First-principles data

RhCu2Al [F-43m] / MS-PBEl / ΔEf: -0.41 eV atom⁻¹
tetragonal InGaAsSb [P4mm, #99], biaxial ε∥ = +0.75%, (001) plane / r2SCAN+SOC / DOS near EF (about ±0.2 eV): 0.344 states/eV per atom / avg. Fermi velocity vF: 8.302 10⁵ m/s / ΔE vs. the undeformed cell: 0.874 meV/atom / average in-plane stress (tensile positive): 0.760 GPa
tetragonal AuCuSc2Te4 [I-42m, #121], fixed AuCuIn2Te4 cell / HSE06 / calculated energy band gap: 1.58 eV
M-YTaO4, external pressure of 3 GPa / PBEsol / V/N: 11.9 Å3/atom; vs expt.: YTaO4 (P2/c) at ambient pressure: volume = 12.25 Å³/atom (diffraction)
cubic MgHfPd2 [Fm-3m, #225] / HSE12+SOC / softest optical mode frequency at q = 0 (negative if unstable): 97.45 cm⁻¹
tetragonal Ti2Zn2NiCuAl2 [P-4m2, #115] / PBEsol (remark: without LO-TO splitting) / highest Γ-point phonon frequency: 325 cm⁻¹
hexagonal TaRhRu [P6_3/mmc, #194] / HSE06 / calculated energy band gap: 0.00 eV
Sc3Ru2Ga [P4/mmm] / LDA / DOS near EF (about ±0.2 eV): 0.510 states/eV per atom